Calculated properties

| formula | symmetry | observed | method | result |
|---|---|---|---|---|
| orthorhombic Ir5V | Cmmm, #65 | - | LDA | density of states within about 0.2 eV of the Fermi energy 0.658 states/eV per atom |
| L10 NiPt | P4/mmm | Ni0.5Pt0.5 (alloy, Fm-3m): ordered moment 0.28 μB (for Ni, magnetic diffuse neutron scattering) | WC | density of states within about 0.2 eV of the Fermi energy 1.507 states/eV per atom; mean carrier speed at the Fermi energy 3.156 10⁵ m/s; spin polarisation near the Fermi level -47.21 %; max. atomic spin moment ms 0.712 μB |
| MoAs2 | C2/m | - | r2SCAN | density of states within about 0.2 eV of the Fermi energy 0.327 states/eV per atom |
| CN | F-43m | - | LDA | density of states within about 0.2 eV of the Fermi energy 0.585 states/eV per atom; mean carrier speed at the Fermi energy 6.075 10⁵ m/s |